{"formula": "CsKAuAs", "sg": "Ama2", "xc": "PET-MAD-S 1.6 (machine-learned potential)", "remark": "without LO-TO splitting", "highest Γ-point phonon frequency [cm^-1]": 203}
{"formula": "ZrTe2S6", "sg": "C2/m", "case": "-3% biaxial strain in the (001) plane, other dimensions held", "xc": "r²SCAN+D3(BJ)", "remark": "without LO-TO splitting", "highest Γ-point phonon frequency [cm^-1]": 323}
{"formula": "B2 LuHg", "xc": "PET-OMAD-S (machine-learned potential)", "remark": "without LO-TO splitting", "highest Γ-point phonon frequency [cm^-1]": 87}
{"formula": "Zn2CuAl3", "sg": "P-3m1", "xc": "HSE06", "remark": "without LO-TO splitting", "highest Γ-point phonon frequency [cm^-1]": 254}
{"formula": "ScCu2Sn3", "sg": "P6/mmm", "case": "on the lattice of ScCu2Al3", "xc": "PBEsol", "remark": "without LO-TO splitting", "highest Γ-point phonon frequency [cm^-1]": 410}
{"formula": "CsCdZn3As3", "sg": "Pmm2", "xc": "PET-OMAD-S (machine-learned potential)", "remark": "without LO-TO splitting", "highest Γ-point phonon frequency [cm^-1]": 212}
{"formula": "HfTiPtS6", "sg": "P3m1", "xc": "r²SCAN+rVV10", "remark": "without LO-TO splitting", "highest Γ-point phonon frequency [cm^-1]": 363}
{"formula": "Hf2In2N", "sg": "R-3m", "xc": "PBEsol", "remark": "without LO-TO splitting", "highest Γ-point phonon frequency [cm^-1]": 539}
{"formula": "NbRu3", "sg": "P6_3/mmc", "xc": "PBEsol", "remark": "without LO-TO splitting", "highest Γ-point phonon frequency [cm^-1]": 223}
{"formula": "Hf3Al2B4", "sg": "R32", "case": "+1.6% uniaxial strain along [1-100]", "xc": "r²SCAN", "remark": "without LO-TO splitting", "highest Γ-point phonon frequency [cm^-1]": 731}
{"formula": "SrRu2GeAs", "sg": "I4mm", "xc": "HSE06", "remark": "without LO-TO splitting", "highest Γ-point phonon frequency [cm^-1]": 288}
{"formula": "MnCo2Ga3", "sg": "P4/mmm", "case": "-1.2% biaxial strain in the (110) plane", "xc": "r²SCAN", "remark": "without LO-TO splitting", "highest Γ-point phonon frequency [cm^-1]": 260}
{"formula": "ordered Mg0.25Hg0.75Te", "sg": "P-4m2", "xc": "HSE06", "remark": "without LO-TO splitting", "highest Γ-point phonon frequency [cm^-1]": 260}
{"formula": "Li2PbGeS3Se", "sg": "Cm", "case": "+2% biaxial strain in the (010) plane, other dimensions held", "xc": "PBEsol", "remark": "without LO-TO splitting", "highest Γ-point phonon frequency [cm^-1]": 373}
{"formula": "LiLuPdSn", "sg": "F-43m", "xc": "PBEsol", "remark": "without LO-TO splitting", "highest Γ-point phonon frequency [cm^-1]": 352}
{"formula": "In2Al2PBi3", "sg": "R3m", "xc": "PBEsol", "remark": "without LO-TO splitting", "highest Γ-point phonon frequency [cm^-1]": 397}
{"formula": "Sb2Se2Te", "sg": "R-3m", "case": "+1.5% shear strain between [11-20] and [0001]", "xc": "rVV10", "remark": "without LO-TO splitting", "highest Γ-point phonon frequency [cm^-1]": 178}
{"formula": "ordered LaIn0.5Al0.5", "sg": "P4/mmm", "xc": "PBEsol", "remark": "without LO-TO splitting", "highest Γ-point phonon frequency [cm^-1]": 199}
{"formula": "HfNb3C2P2", "sg": "P3m1", "xc": "PBEsol", "remark": "without LO-TO splitting", "highest Γ-point phonon frequency [cm^-1]": 622}
{"formula": "Y3PtAl3Si2", "sg": "P-62m", "xc": "PBEsol", "remark": "without LO-TO splitting", "highest Γ-point phonon frequency [cm^-1]": 342}
{"formula": "CdAlAsSe", "sg": "R3m", "case": "on the lattice of ZnAlAsSe", "xc": "PBEsol", "remark": "without LO-TO splitting", "highest Γ-point phonon frequency [cm^-1]": 394}
{"formula": "CrB-type NbB", "case": "+4.5% biaxial strain in the (010) plane, other dimensions held", "xc": "HSE06", "remark": "without LO-TO splitting", "highest Γ-point phonon frequency [cm^-1]": 511}
{"formula": "Zn2Pb3Te5", "sg": "I-4m2", "xc": "PBEsol", "remark": "without LO-TO splitting", "highest Γ-point phonon frequency [cm^-1]": 169}
{"formula": "ε-InSe", "sg": "P-6m2", "case": "+1.2% biaxial strain in the (0001) plane", "observed": "unstrained InSe (P-6m2): highest zone-centre phonon 226 cm⁻¹ (Raman scattering)", "xc": "r²SCAN+D3(BJ)", "remark": "without LO-TO splitting", "highest Γ-point phonon frequency [cm^-1]": 224}
{"formula": "In2AlN3", "sg": "Fmm2", "xc": "PET-OMAD-S (machine-learned potential)", "remark": "without LO-TO splitting", "highest Γ-point phonon frequency [cm^-1]": 679}
{"formula": "Cs3RbLi2P2", "sg": "Pm", "case": "+1.5% uniaxial strain along [100]", "xc": "PBEsol", "remark": "without LO-TO splitting", "highest Γ-point phonon frequency [cm^-1]": 500}
{"formula": "Ca2MoInN", "sg": "P4/mmm", "xc": "PET-OMat-S (machine-learned potential)", "remark": "without LO-TO splitting", "highest Γ-point phonon frequency [cm^-1]": 451}
{"formula": "Ga5P2As2Sb", "sg": "R3m", "xc": "PBEsol", "remark": "without LO-TO splitting", "highest Γ-point phonon frequency [cm^-1]": 358}
{"formula": "Ag2AsS3", "sg": "Imm2", "xc": "PBEsol", "remark": "without LO-TO splitting", "highest Γ-point phonon frequency [cm^-1]": 356}
{"formula": "Mg3Y2Hf", "sg": "P4/mmm", "xc": "r²SCAN", "remark": "without LO-TO splitting", "highest Γ-point phonon frequency [cm^-1]": 247}
{"formula": "Mo3SnS7Te", "sg": "P3m1", "xc": "rVV10", "remark": "without LO-TO splitting", "highest Γ-point phonon frequency [cm^-1]": 415}
{"formula": "AgCuAl6", "sg": "P4/mmm", "xc": "EAM (force field)", "remark": "without LO-TO splitting", "highest Γ-point phonon frequency [cm^-1]": 286}